compound & symmetry & case & functional & remark & result & expt. \\
\hline
hexagonal manganese germanide Mn3Ge & P63/mmc & under an applied pressure of 16 GPa & PBEsol & - & density of states N(E) averaged over approximately EF ± 0.2 eV 1.331 states/eV per atom; near-EF spin polarization 53.27 %; maximum spin magnetic moment on a single atom 1.292 μ_B & Mn3Ge (hexagonal, breathing kagome, P63/mmc) at ambient pressure: ordered moment = 2.2 μB (for Mn, 10 K, polarized neutron diffraction) \\
rhombohedral LaYSbBi & R3m & under uniaxial strain of -1% in the [11-20] direction & r2SCAN+D3(BJ)-ATM+SOC & - & density of states N(E) averaged over approximately EF ± 0.2 eV 0.136 states/eV per atom & - \\
tetragonal CaAu4In2 intermetallic & I4/mmm & - & r2SCAN & - & density of states N(E) averaged over approximately EF ± 0.2 eV 0.265 states/eV per atom & - \\
monoclinic Pt2PdAsTe & P21/m & - & PBEsol & - & density of states N(E) averaged over approximately EF ± 0.2 eV 0.481 states/eV per atom & - \\
tetragonal ZrVCu2Sn4 intermetallic & P4mm & with the lattice vectors of ZrVCu2Ge4 & HSE12s & - & density of states N(E) averaged over approximately EF ± 0.2 eV 0.143 states/eV per atom & - \\
hexagonal PuGa2 intermetallic & P6/mmm & - & PBEsol & - & density of states N(E) averaged over approximately EF ± 0.2 eV 2.082 states/eV per atom; average Fermi velocity 1.393 10⁵ m/s; near-EF spin polarization 70.15 %; maximum spin magnetic moment on a single atom 5.218 μ_B & - \\
Zr5NiZn4 & P4/mmm & +1.6% biaxial strain in the (001) plane & TASK & doubtful: the average over energy may be far from the value at the Fermi level itself, and can even change the other way & density of states N(E) averaged over approximately EF ± 0.2 eV 0.657 states/eV per atom & - \\
hexagonal barium zinc silicide BaZnSi & P63/mmc & - & PBEsol+D3+SOC & - & density of states N(E) averaged over approximately EF ± 0.2 eV 0.345 states/eV per atom & - \\
rhombohedral RuCl2F6 & R-3 & - & OFR2 & doubtful: the average over energy may be far from the value at the Fermi level itself, and can even change the other way & density of states N(E) averaged over approximately EF ± 0.2 eV 0.718 states/eV per atom & - \\
tetragonal Cr3Re4 intermetallic & I4/mmm & under +2.25% shear between [100] and [001] & MS2 & - & density of states N(E) averaged over approximately EF ± 0.2 eV 0.915 states/eV per atom & - \\
orthorhombic vanadium boride V3B4 & Immm & - & LDA & - & density of states N(E) averaged over approximately EF ± 0.2 eV 0.419 states/eV per atom & - \\
orthorhombic Ag5Pd3 intermetallic & Amm2 & - & PBEsol & - & density of states N(E) averaged over approximately EF ± 0.2 eV 0.421 states/eV per atom & - \\